Calculated properties

| Compound | Symmetry | System | Theory | Remark | Result | lab value |
|---|---|---|---|---|---|---|
| TaTiAl2 | I4/mmm | - | r²SCAN | - | density of states within about 0.2 eV of the Fermi level 0.568 states/eV per atom; mean Fermi velocity 4.207 10⁵ m/s | - |
| PdFe | R-3m, no. 166 | - | PET-OMat-S (machine-learned potential) | - | elastic constant C44 60.84 GPa; Poisson's ratio (Hill average) 0.326; longitudinal speed of sound in a polycrystal 4.997 km/s; transverse speed of sound in a polycrystal 2.537 km/s; elastic Debye temperature 352.3 K | - |
| Cd3ZnS4 | P-43m, no. 215 | - | GGA-PBEsol | - | Poisson's ratio (Hill average) 0.356; longitudinal speed of sound in a polycrystal 4.453 km/s; transverse speed of sound in a polycrystal 2.104 km/s; elastic Debye temperature 246.8 K | - |
| HfZr2O6 | C2, no. 5 | - | GGA-PBE | doubtful | mean electron effective mass 0.63 electron masses | - |
| Cu3Al5 | Pmm2 | -2.25% uniaxial strain along [001] | GGA-PBE | - | longest distance from Cu to its first shell of neighbours 2.897 Å; mean transverse strain 0.983 % | - |
| TiMoN2 | P-6m2 | on the lattice of ZrMoN2 | GGA-PBEsol | - | lowest optical phonon at the zone centre (negative if imaginary) 185.6 cm⁻¹ | - |
| W3MoSe6Te2 | Pmm2, no. 25 | - | r²SCAN | doubtful | hole mass (harmonic mean over directions) 0.966 m_e | - |
| W2V2S3Se5 | P3m1, no. 156 | with the lattice vectors of W2Mo2S3Se5 | PBE+D3(BJ) | - | net magnetic moment 0.1 μB per atom | - |
| Mo3N2 | R3m, no. 160 | - | r²SCAN+rVV10 | - | calculated band gap 0.0 eV | - |
| In5AlP6 | Cm | +3% uniaxial strain along [001], other dimensions held | RPBE | - | mean electron effective mass 0.07 electron masses | - |
| Nb3Ir | Pm-3n, no. 223 | - | TPSS | - | density of states within about 0.2 eV of the Fermi level 0.654 states/eV per atom | - |
| rock-salt hafnium(IV) carbide | - | uniaxial [001] strain of +1.5%, laterally clamped | GGA-PBEsol | - | density of states within about 0.2 eV of the Fermi level 0.145 states/eV per atom; energy relative to the unstrained cell 4.067 meV/atom; uniaxial stress, positive in tension 7.579 GPa | - |
| BiFeO3 | P4mm | +4.5% biaxial strain in the (001) plane | LDA | - | largest spin moment on one atom 3.872 μB | unstrained BiFeO3 (R3c): ordered moment 3.8 μB (for Fe, approximate) |
| Cd5S3Se2 | R3m, no. 160 | (0001) plane strained biaxially by -1% | PET-OMAD-S+D3(BJ) (machine-learned potential) | - | energy relative to the unstrained cell 1.474 meV/atom; mean in-plane stress, positive in tension -0.925 GPa | - |
| WTi2SnS8 | C2/m, no. 12 | - | PET-MAD-S 1.6 (machine-learned potential) | - | formation energy -1.0 eV per atom | - |
| YAuO2 | P6_3/mmc, no. 194 | under biaxial strain of +3% in the (0001) plane, other dimensions fixed | GGA-PBE | doubtful | birefringence (extraordinary less ordinary index) -0.035 | - |
| BaSr2MgGe2O8 | P-3m1 | - | GGA-PBE | doubtful | hole mass (harmonic mean over directions) 1.797 m_e | - |
| Cd5S2Se2Te | I-4m2 | -1.5% uniaxial strain along [001] | r²SCANh | - | calculated smallest direct gap 1.554 eV | - |
| Y2MnCoO6 | P-6m2 | +1% biaxial strain in the (11-20) plane | SevenNet-l3i5 (machine-learned potential) | not the ground state | energy relative to the unstrained cell -0.626 meV/atom; mean in-plane stress, positive in tension 1.163 GPa | - |
| Pb2ZrTiO6 | Fm-3m | - | LDA | - | calculated band gap 2.3 eV | - |
| anti-CdI2-type CTa2 | - | - | GGA-PBEsol | - | calculated band gap 0.0 eV | band gap 0 eV (a metal, no gap) |
| gamma′-Ni3Al | Pm-3m | at 16 GPa | LDA | doubtful: the smearing may have much effect on the result | density of states within about 0.2 eV of the Fermi level 1.067 states/eV per atom; mean Fermi velocity 2.247 10⁵ m/s; largest spin moment on one atom 0.001 μB | Ni3Al (cubic Cu3Au type (L1_2), Pm-3m) at ambient pressure: ordered moment 0.075 μB (for Ni, magnetisation) |
| palladium (Pd) | - | - | r²SCAN | - | volume 15 Å³ per atom | volume 14.71 Å³/atom (diffraction) |
| SrCa3Zn2P4 | Amm2, no. 38 | - | r²SCAN | - | hole mass (harmonic mean over directions) 0.433 m_e | - |